{"formula": "wurtzite indium monophosphide", "xc": "MACE-MPA-0+D3(BJ) (machine-learned potential)", "mean atomic volume [Å³ per atom]": 25.9, "experiment": "InP (F-43m): volume = 25.27 Å³/atom (diffraction)"}
{"formula": "CuAl", "sg": "P4/mmm", "xc": "EAM (force field)", "remark": "doubtful: it relaxed to a cell whose proportions differ from the given one's by over 8%", "mean atomic volume [Å³ per atom]": 12.6, "experiment": "CuAl (C2/m): volume = 14.03 Å³/atom (diffraction)"}
{"formula": "LiNbO3-type zinc metagermanate", "xc": "PET-OMAD-S (machine-learned potential)", "mean atomic volume [Å³ per atom]": 9.5}
{"formula": "IrRu", "sg": "P4/mmm", "xc": "DFT-PBE", "mean atomic volume [Å³ per atom]": 14.1}
{"formula": "TiZrSr2O6", "sg": "Fm-3m", "xc": "SevenNet-l3i5+D3(BJ) (machine-learned potential)", "mean atomic volume [Å³ per atom]": 13.2}
{"formula": "SiTeS", "sg": "I212121", "xc": "DFT-PBEsol", "mean atomic volume [Å³ per atom]": 27.4}
{"formula": "FeCoPd", "sg": "I4mm", "xc": "DFT-PBE", "mean atomic volume [Å³ per atom]": 13.0}
{"formula": "CrB-type SrSi", "sg": "Cmcm", "xc": "PET-OMAD-S (machine-learned potential)", "mean atomic volume [Å³ per atom]": 26.7, "experiment": "volume = 27.64 Å³/atom (diffraction)"}
{"formula": "3R-WS2", "sg": "R3m", "xc": "PET-MAD-S 1.6+D3(BJ) (machine-learned potential)", "mean atomic volume [Å³ per atom]": 17.9, "experiment": "volume = 17.74 Å³/atom (diffraction)"}
{"formula": "TiHf3CN3", "sg": "P4mm", "xc": "DFT-PBE", "mean atomic volume [Å³ per atom]": 11.5}
{"formula": "GaScMgO4", "sg": "R3m", "xc": "DFT (LDA)", "mean atomic volume [Å³ per atom]": 10.9}
{"formula": "SnGeSi2O8", "sg": "P3", "xc": "DFT-r2SCAN", "mean atomic volume [Å³ per atom]": 18.1}
{"formula": "ordered Si2.5Ge0.5N4", "sg": "R-3m", "xc": "DFT-PBE", "mean atomic volume [Å³ per atom]": 8.7}
{"formula": "GeHfN2O", "sg": "Cm", "xc": "DFT-PBE", "mean atomic volume [Å³ per atom]": 15.9}
{"formula": "Ge4Te3Se", "sg": "R3m", "xc": "optB88-vdW", "mean atomic volume [Å³ per atom]": 27.6}
{"formula": "body-centered cubic nickel", "xc": "DFT-r2SCAN", "mean atomic volume [Å³ per atom]": 10.6, "experiment": "Ni (Fm-3m): volume = 10.94 Å³/atom (293 K, diffraction)"}
{"formula": "Hf2S", "sg": "P63/mmc", "xc": "PET-OMAD-S (machine-learned potential)", "mean atomic volume [Å³ per atom]": 18.9}
{"formula": "ordered Mg0.75Zn0.25O", "sg": "Pm-3m", "xc": "DFT-PBE", "mean atomic volume [Å³ per atom]": 9.8}
{"formula": "CoAl", "sg": "P4/mmm", "xc": "DFT (LDA)", "mean atomic volume [Å³ per atom]": 11.0}
{"formula": "Ga2NAs", "sg": "P3m1", "xc": "PET-OMAD-S (machine-learned potential)", "mean atomic volume [Å³ per atom]": 16.7}
{"formula": "D0a Ni3Mo", "xc": "EAM (force field)", "remark": "doubtful: it relaxed to a cell whose proportions differ from the given one's by over 8%", "mean atomic volume [Å³ per atom]": 12.0, "experiment": "volume = 11.90 Å³/atom (diffraction)"}
{"formula": "B6P5N", "sg": "P31m", "xc": "r2SCAN+D4", "mean atomic volume [Å³ per atom]": 10.5}
{"formula": "Ni3Zn2Al", "sg": "P4/mmm", "xc": "MACE-MPA-0 (machine-learned potential)", "mean atomic volume [Å³ per atom]": 12.1}
{"formula": "ordered SnS0.5Se0.5", "sg": "Amm2", "xc": "DFT (LDA)", "mean atomic volume [Å³ per atom]": 24.2}
{"formula": "YScAlN3", "sg": "P2/m", "xc": "MACE-MPA-0 (machine-learned potential)", "mean atomic volume [Å³ per atom]": 11.6}
{"formula": "NbVO4", "sg": "P-421m", "xc": "MACE-MPA-0 (machine-learned potential)", "mean atomic volume [Å³ per atom]": 11.7}
{"formula": "HgPbSn2SeTe3", "sg": "Amm2", "xc": "DFT-PBEsol", "mean atomic volume [Å³ per atom]": 30.3}
{"formula": "Cs6OBr4", "sg": "R-3c", "xc": "DFT-PBEsol", "mean atomic volume [Å³ per atom]": 41.4}
{"formula": "Ag2As2S3Te2Se", "sg": "Cm", "xc": "PET-OMat-S (machine-learned potential)", "mean atomic volume [Å³ per atom]": 26.2}
{"formula": "PbK4O4", "sg": "P-1", "xc": "MACE-MPA-0 (machine-learned potential)", "mean atomic volume [Å³ per atom]": 22.0, "experiment": "volume = 20.79 Å³/atom (diffraction)"}
{"formula": "ordered Mg0.5Cd0.5Te", "sg": "P3m1", "xc": "PET-OMat-S+D3(BJ) (machine-learned potential)", "mean atomic volume [Å³ per atom]": 33.9}
{"formula": "Mg2Cs4SbAsI2", "sg": "P1", "xc": "PET-OMAD-S (machine-learned potential)", "mean atomic volume [Å³ per atom]": 43.6}